As measured, unstrained HfO2 (P21/c) has a volume of 11.53 Å³/atom (diffraction). According to PBE, hafnium oxide (space group P4_2/nmc) ((001) in-plane biaxial strain of +1.5%) has a mean atomic volume of 11.6 Å³/atom.
Experimentally, AgCl (Fm-3m) has a smallest direct gap of 5.15 eV (single crystal, direct transition at zone centre). At the LDA level, AgCl (space group F-43m) shows a theoretical Eg (direct) of 1.025 eV.
At the SCAN level, Ga5YN6 (space group Cm) shows a theoretical Eg of 2.06 eV.
At the PBE+D3(BJ) level, SrAu2 (space group P6/mmm) shows a bulk modulus B0 of 58 GPa.
At the PBE level, MnRuO3 (space group R3c) (+2% biaxial strain in the (0001) plane) shows a magnetic moment of 0.60 μ_B/atom.
According to PBEsol, MgCu3O4 (space group P-43m) (at a pressure of 12 GPa) has a magnetic moment of 0.00 μ_B/atom.
When LiHg (Pm-3m) is measured, a = 3.287 Å (CsCl type). At the PBE level, B2 LiHg shows a unit cell dimension a of 3.337 Å, a volumetric mass density of 9.276 g/cm^3 and an average nearest-neighbor distance ⟨dNN⟩ of 2.890 Å.
At the SevenNet-0 (machine-learned potential) level, Ni2BiSb (space group P-6m2) shows a C44 of 27.42 GPa, a Poisson's ratio from the Hill-averaged bulk and shear moduli of 0.378, an aggregate compressional wave velocity VP of 3.745 km s⁻¹, a speed of sound (shear waves, polycrystal) of 1.657 km s⁻¹ and a θD from elastic constants of 210.3 K.
According to PBEsol, Cu4NH (space group P-43m) ((001) in-plane biaxial strain of +1.2%) has a volumetric mass density of 7.004 g/cm^3, an average nearest-neighbor distance ⟨dNN⟩ of 1.659 Å, a minimum distance from N to its nearest neighbors of 1.839 Å, a longest N–neighbour distance in the first coordination sphere of 1.839 Å and an out-of-plane strain normal to (001) of -2.068 %.
According to PBEsol, CuPt-ordered In2PAs ([0001] axis strained uniaxially by -1%) has a mean atomic volume of 26.6 Å³/atom.
According to PBEsol, cadmium indium sulfide (space group Aem2) has a ΔEf of -0.59 eV per atom.
At the PBE0 level, Li8PbO6 (space group R-3) shows a theoretical Eg of 4.44 eV.
According to PET-OMAD-S (machine-learned potential), InGa3Al2P6 (space group Cm) has a Voigt–Reuss–Hill shear modulus of 39.91 GPa, a polycrystalline Young's modulus (Hill) of 102.1 GPa, a Poisson's ratio from the Hill-averaged bulk and shear moduli of 0.279, an empirically estimated Vickers hardness of 6.026 GPa, an aggregate compressional wave velocity VP of 5.932 km s⁻¹ and a speed of sound (shear waves, polycrystal) of 3.282 km s⁻¹.
At the MEAM (force field) level, 4H-silicon carbide (space group P6_3mc) (starting from the P63mc structure) shows an energy per atom referenced to the Cm structure of -158.5 meV per atom.
When unstrained BiSBr (Pnma) is measured, the band gap is 1.95 eV (experimental value quoted from Springer Materials). At the r2SCAN+D4 level, demicheleite-(Br) (bismuth sulfobromide) ((010) in-plane biaxial strain of +2%, no out-of-plane cell relaxation) shows a theoretical Eg of 2.35 eV.
In the lab, unstrained BN (F-43m) shows a volume of 5.91 Å³/atom (diffraction). According to r2SCAN+rVV10, boron nitride (space group P-6m2) ((0001) in-plane biaxial strain of +3%) has a mean atomic volume of 9.3 Å³/atom.
At the GFN1-xTB (tight binding) level, Ga3AlP4 (space group P3m1) ([0001] axis strained uniaxially by -2%) shows an E(ε) − E(0) of 3.764 meV per atom and a longitudinal stress in uniaxial tension (+) or compression (−) of -2.706 GPa.
As measured, unstrained CoSi2 (Fm-3m) has a volume of 12.87 Å³/atom (diffraction). According to PBEsol, fluorite-type CoSi2 (space group Fm-3m) (+2% biaxial strain in the (001) plane) has a mean atomic volume of 12.8 Å³/atom.
According to WC, kalininite (zinc thiochromite) (uniaxial [001] strain of -1.5%, laterally clamped) (remark: doubtful: the gap is so narrow that the bands may be crossed or inverted) has a theoretical Eg of 0.08 eV.
In the lab, HfGeO4 (I41/a) shows a volume of 10.34 Å³/atom (diffraction). At the SevenNet-0 (machine-learned potential) level, hafnium germanate (space group P-42_1m) shows a mean atomic volume of 11.2 Å³/atom.
At the HSE06 level, KLaTi2O6 (space group Amm2) shows a theoretical Eg (direct) of 3.987 eV.
Experiment gives CuBr (F-43m) a band gap of 3.08 eV. According to GW (G0W0@PBE), rock salt copper(I) bromide has a theoretical Eg (direct) of 2.160 eV.
According to PBE+D3, GeSi2N4 (space group Pm) ((100) in-plane biaxial strain of -2%) has a theoretical Eg (direct) of 4.200 eV.
Experimentally, CrN (Fm-3m) has a bulk modulus of 257 GPa (powder, 300 K, synchrotron X-ray diffraction in a large-volume press). At the PBEsol level, rock salt chromium nitride (remark: not the ground state) shows a bulk modulus B0 of 223 GPa.
At the r²SCAN level, Ga3SbAs2 (space group P3m1) shows a Voigt–Reuss–Hill shear modulus of 40.36 GPa, a polycrystalline Young's modulus (Hill) of 100.2 GPa, a C11 of 123.5 GPa, a C12 of 39.31 GPa, a C13 of 30.44 GPa and a C33 of 135.2 GPa.
At the HSE06 level, LuCrO3 (space group Pnma) (remark: not the ground state) shows a theoretical Eg of 4.19 eV.
According to HSE06@PBE, SnSi3C4 (space group P3m1) has a theoretical Eg (direct) of 3.585 eV.
According to PBEsol, rhombohedral barium titanate (remark: doubtful: it includes the strain energy of another functional's geometry) has an energy per atom referenced to the P4mm structure of -1.36 meV per atom.
According to r²SCAN, Ni2GeO4F2 (space group Pnma) has a volumetric mass density of 5.247 g/cm^3, an average nearest-neighbor distance ⟨dNN⟩ of 1.792 Å, a unit cell dimension a of 9.131 Å, a b-axis length of 8.319 Å, a unit-cell parameter c of 4.867 Å and an average Ni-site bond length (6 nearest neighbors) of 1.911 Å.
According to r²SCAN, Tl2InSbS4 (space group P-42m) (remark: doubtful) has an average electron effective mass of 0.44 mₑ.
According to PBEsol, LuAgZnP2 (space group P3m1) (remark: doubtful) has an average high-frequency dielectric constant of 18.54 and a long-wavelength index of refraction (isotropic average) of 4.306.
At the PBEsol level, w-boron arsenide shows a lowest Γ-point phonon frequency excluding acoustic modes (imaginary reported as negative) of 130.3 cm-1 and an average high-frequency dielectric constant of 9.718.